First-principles data

When Y2InGa (Amm2) is calculated with DFT (PBEsol), the calculated band-gap energy is 0.00 eV. When MgLa2TiO6 (C2/m) (+2.4% [001] uniaxial strain, lateral dimensions fixed) is calculated with DFT (r2SCAN), the calculated band-gap energy is 3.57 eV. We ran hybrid DFT (HSE06) on AuBiOTe (Cmme) (at a pressure of 3 GPa) and found that its calculated band-gap energy is 0.48 eV. We ran B1WC on ordered AlP0.5Sb0.5 (Pmn21) (at the lattice parameters of Ga2PSb) and found that its calculated band-gap energy is 1.28 eV. When GeSi11 (P-4m2) is calculated with GFN1-xTB (tight binding), the calculated band-gap energy is 0.43 eV. We ran HISS on Cs2Na3LiF6 (C2) and found that its calculated band-gap energy is 9.18 eV. We ran TASK on ordered Zn0.5Cd0.5S0.5Se0.5 (Cm) ((001) plane strained biaxially by -0.5%) and found that its calculated band-gap energy is 2.62 eV. In experiments on Zn0.5Cd0.5S0.5Se0.5 (wurtzite, P63mc), the band gap is 2.43 eV (film, 300 K, optical transmission). When Zr5MoSi4 (P4/m) is calculated with PBEsol+DMFT, the calculated band-gap energy is 0.00 eV.